PW91 predicts that RbGeBr3 in Pm-3m, #221 (under 2 GPa pressure) has a Voigt-Reuss-Hill Poisson ratio ν_VRH of 0.299, a longitudinal sound velocity vl (polycrystalline) of 3.508 km/s, a polycrystalline transverse sound velocity of 1.880 km/s and an elastic Debye temperature θD of 197.2 K.

PBEsol predicts that TiOsTe in F-43m, #216 has a Voigt-Reuss-Hill Poisson ratio ν_VRH of 0.334, a longitudinal sound velocity vl (polycrystalline) of 4.954 km/s, a polycrystalline transverse sound velocity of 2.471 km/s and an elastic Debye temperature θD of 310.1 K.

As measured, CdS (P63mc) has a Poisson's ratio of 0.38, a longitudinal speed of sound of 4.47 km/s and a transverse speed of sound of 1.76 km/s. As measured, CdS (hexagonal, P63mc) has a Debye temperature of 215 K. PBE gives zinc-blende CdS in F-43m a Voigt-Reuss-Hill Poisson ratio ν_VRH of 0.354, a longitudinal sound velocity vl (polycrystalline) of 4.085 km/s, a polycrystalline transverse sound velocity of 1.944 km/s and an elastic Debye temperature θD of 219.4 K.

PET-OMat-S (machine-learned potential) gives FeGa4 in Im-3m a Voigt-Reuss-Hill Poisson ratio ν_VRH of 0.281, a longitudinal sound velocity vl (polycrystalline) of 4.797 km/s, a polycrystalline transverse sound velocity of 2.649 km/s and an elastic Debye temperature θD of 339.7 K.

PBEsol predicts that zincblende MgSe in F-43m, #216 has a Voigt-Reuss-Hill Poisson ratio ν_VRH of 0.358, a longitudinal sound velocity vl (polycrystalline) of 4.544 km/s, a polycrystalline transverse sound velocity of 2.135 km/s and an elastic Debye temperature θD of 241.1 K.

Measurements on Nb0.5Mo0.5 (alloy, bcc, Im-3m) find a Debye temperature of 380 K (calorimetric). PBE predicts that NbMo in Imma has a Voigt-Reuss-Hill Poisson ratio ν_VRH of 0.332, a longitudinal sound velocity vl (polycrystalline) of 5.898 km/s, a polycrystalline transverse sound velocity of 2.956 km/s and an elastic Debye temperature θD of 385.1 K.

PBE predicts that AuCu3-type ScGa3 has a Voigt-Reuss-Hill Poisson ratio ν_VRH of 0.285, a longitudinal sound velocity vl (polycrystalline) of 4.512 km/s, a polycrystalline transverse sound velocity of 2.475 km/s and an elastic Debye temperature θD of 316.1 K.

In the lab, CsBr (Pm-3m) shows a Poisson's ratio of 0.26 (cubic, 293 K, polycrystal average from single-crystal data), a longitudinal speed of sound of 2.464 km/s (CsCl structure, polycrystal, derived from elastic constants and density, VRH average), a transverse speed of sound of 1.413 km/s (CsCl type, single crystal, 286 K, Hill average of single-crystal constants, ultrasonic pulse) and a Debye temperature of 149.5 K (CsCl structure, 0 K, from elastic constants, low-temperature limit). PBE+D3(BJ) predicts that B2 CsBr has a Voigt-Reuss-Hill Poisson ratio ν_VRH of 0.251, a longitudinal sound velocity vl (polycrystalline) of 2.443 km/s, a polycrystalline transverse sound velocity of 1.410 km/s and an elastic Debye temperature θD of 136.3 K.

PBEsol predicts that Zr3Al in Pm-3n, #223 has a Voigt-Reuss-Hill Poisson ratio ν_VRH of 0.292, a longitudinal sound velocity vl (polycrystalline) of 5.358 km/s, a polycrystalline transverse sound velocity of 2.903 km/s and an elastic Debye temperature θD of 352.0 K.

In experiments on Ni (Fm-3m), the longitudinal speed of sound is 5850 m/s, or 5.85 km/s, the transverse speed of sound is 3.13 km/s (polycrystal) and the Debye temperature is 472 K (resistivity). In experiments on Ni (phase not stated), the Poisson's ratio is 0.31 (commercially pure, 99.5% Ni). PBE gives hcp Ni a Voigt-Reuss-Hill Poisson ratio ν_VRH of 0.328, a longitudinal sound velocity vl (polycrystalline) of 5.754 km/s, a polycrystalline transverse sound velocity of 2.909 km/s and an elastic Debye temperature θD of 437.8 K.

In the lab, VN (Fm-3m) shows a Debye temperature of 420 K (calorimetric). In the lab, VN (Fm-3m) shows a Poisson's ratio of 0.256 (film, VRH average of measured elastic constants). PBEsol predicts that rocksalt VN in Fm-3m, #225 has a Voigt-Reuss-Hill Poisson ratio ν_VRH of 0.285, a longitudinal sound velocity vl (polycrystalline) of 9.502 km/s, a polycrystalline transverse sound velocity of 5.208 km/s and an elastic Debye temperature θD of 848.2 K.

When TiNiSn (F-43m) is measured, the Poisson's ratio is 0.271 (half-Heusler, polycrystal, RUS) and the Debye temperature is 417 K (calorimetric, low-temperature specific heat). PBEsol predicts that half-Heusler TiNiSn has a Voigt-Reuss-Hill Poisson ratio ν_VRH of 0.273, a longitudinal sound velocity vl (polycrystalline) of 5.655 km/s, a polycrystalline transverse sound velocity of 3.160 km/s and an elastic Debye temperature θD of 408.5 K.